Simulation summary

Formula & Symmetry & System & Functional & Remark & Result & measured \\
\hline
WReS$_{4}$ & P$\bar{3}$m1, no. 164 & at p = 6 GPa & PBE+D3(BJ) & - & length of lattice vector a 3.086 angstrom; c-axis length 22.94 angstrom; theoretical density 8.743 g cm⁻³; mean nearest-neighbor separation 2.384 angstrom; mean bond length between the W site and its 6 nearest neighbours 2.388 angstrom & - \\
K$_{2}$CrO$_{3}$ & Cmce, no. 64 & - & PBE+U & - & length of lattice vector a 5.797 angstrom; b-axis lattice constant 11.55 angstrom; c-axis length 12.88 angstrom & - \\
grattarolaite (Fe$_{3}$PO$_{7}$) & R3m, no. 160 & - & PBE & not the ground state & length of lattice vector a 8.182 angstrom; c-axis length 7.009 angstrom; theoretical density 3.807 g cm⁻³; mean nearest-neighbor separation 1.764 angstrom; shortest P–neighbor distance in the first coordination shell 1.549 angstrom; largest P–ligand distance in the first coordination shell 1.590 angstrom & a = 7.998, c = 6.854 Å (rhombohedral, non-centrosymmetric, single crystal, hexagonal setting, single-crystal X-ray diffraction), density 4.06 g/cm³ (single crystal, 298 K, X-ray diffraction) \\
Gd$_{4}$NiAs & P4/mcc, no. 124 & - & PBE+U & - & length of lattice vector a 6.969 angstrom; c-axis length 6.401 angstrom & - \\
HfFe$_{5}$Sn$_{2}$Ge$_{2}$ & Cm, no. 8 & (100) plane strained biaxially by +3% & PBE & - & length of lattice vector a 8.993 angstrom; b-axis lattice constant 5.539 angstrom; c-axis length 7.384 angstrom; theoretical density 8.243 g cm⁻³; mean nearest-neighbor separation 2.578 angstrom; shortest Ge–neighbor distance in the first coordination shell 2.583 angstrom & - \\
TiSi$_{3}$O$_{8}$ & R3m, no. 160 & at p = 1.5 GPa & PBE & - & length of lattice vector a 5.380 angstrom; c-axis length 26.98 angstrom; theoretical density 1.915 g cm⁻³; mean nearest-neighbor separation 1.630 angstrom; mean bond length between the Ti site and its 4 nearest neighbours 1.785 angstrom & - \\
FeNi$_{4}$ & C2/m, no. 12 & uniaxial strain ε = +0.8% along [100] & PBE & - & length of lattice vector a 8.363 angstrom; b-axis lattice constant 2.489 angstrom; c-axis length 6.137 angstrom; theoretical density 8.701 g cm⁻³; mean nearest-neighbor separation 2.489 angstrom; shortest Fe–neighbor distance in the first coordination shell 2.489 angstrom & unstrained Fe0.2Ni0.8 (alloy, fcc, Fm-3m): density 8.65 g/cm³ (298 K) \\
Ga$_{6}$AsN$_{5}$ & P31m, no. 157 & (0001) plane strained biaxially by +0.8% & PBE & - & length of lattice vector a 5.862 angstrom; c-axis length 5.440 angstrom; theoretical density 5.777 g cm⁻³; mean nearest-neighbor separation 2.023 angstrom; shortest N–neighbor distance in the first coordination shell 1.964 angstrom; largest N–ligand distance in the first coordination shell 2.086 angstrom & - \\